First-principles data

When tetragonal HgZnSn2Sb4 (space group I-4, no. 82) is calculated with PET-OMat-S (machine-learned potential), the compression modulus is 36 GPa.
We ran r²SCAN+D3(BJ) on Hf2TiSSe5 (space group Cm) (at 1.5 GPa) and found that its calculated direct band gap is 0.223 eV.
We ran r²SCAN-L on rhombohedral C5N4 (space group R3c, no. 161) (under 0.5 GPa pressure) and found that its calculated direct band gap is 5.988 eV.
We ran hybrid DFT (HSE06) on tetragonal YLuCuO2 (space group I4mm, no. 107) and found that its lowest ω_opt(Γ) (< 0 if imaginary) is 67.28 cm⁻¹.
We ran r²SCAN+D3(BJ) on Ta2Se (space group P4/nmm) and found that its electronic DOS in a window of about ±0.2 eV centered on the Fermi energy is 0.590 states/eV per atom.
We ran LDA+U on ZnSe (under uniaxial strain of +0.75% in the [110] direction) and found that its energy relative to the unstrained structure is 0.279 meV/atom and its σ (uniaxial, tension positive) is 0.633 GPa.
When tetragonal Cd4SeSPo2 (space group I-4, no. 82) is calculated with optB88-vdW, the ΔEf is -0.45 eV/atom.
When cubic Pd3Hf (space group Pm-3m, no. 221) is calculated with DFT (r2SCAN), the GH is 92.00 GPa, the E_VRH is 239.3 GPa, the elastic stiffness coefficient c11 is 295.6 GPa, the elastic stiffness coefficient c12 is 152.0 GPa, the elastic stiffness coefficient c44 is 108.6 GPa and the maximum phonon frequency at Γ (simulation cell) is 227.2 cm⁻¹.
When tetragonal AlMoPt6 (space group P4/mmm, no. 123) is calculated with EAM (force field), the compression modulus is 236 GPa.
We ran DFT-PBEsol on tetragonal YTiGe (space group P4/nmm, no. 129) and found that its lowest ω_opt(Γ) (< 0 if imaginary) is 109.8 cm⁻¹.
We ran optB86b-vdW on tetragonal Pb3Sn2SeTe4 (space group I4mm, no. 107) (under 6 GPa pressure) and found that its mean atomic volume is 29.2 Å^3/atom.
Experiment gives AuCaBi (F-43m) a volume of 26.80 Å³/atom (diffraction). When half-Heusler AuCaBi is calculated with SCAN, the mean atomic volume is 26.8 Å^3/atom.
We ran OFR2 on Ca3AuAl3Si2 (space group P-62m) and found that its ΔEf is -0.58 eV/atom.
We ran DFT (r2SCAN) on triclinic Ba2Ra4As3I3 (space group P-1, no. 2) (remark: doubtful) and found that its electron effective mass is 0.47 m0.
We ran MACE-MPA-0 (machine-learned potential) on K2BaSnI6 (space group R3) (+0.8% uniaxial strain along [11-20]) and found that its lowest ω_opt(Γ) (< 0 if imaginary) is 28.61 cm⁻¹.
When TeSe3O12 (space group P2) (+1.5% shear strain between [001] and [010]) is calculated with DFT (r2SCAN), the static relative permittivity is 12.7.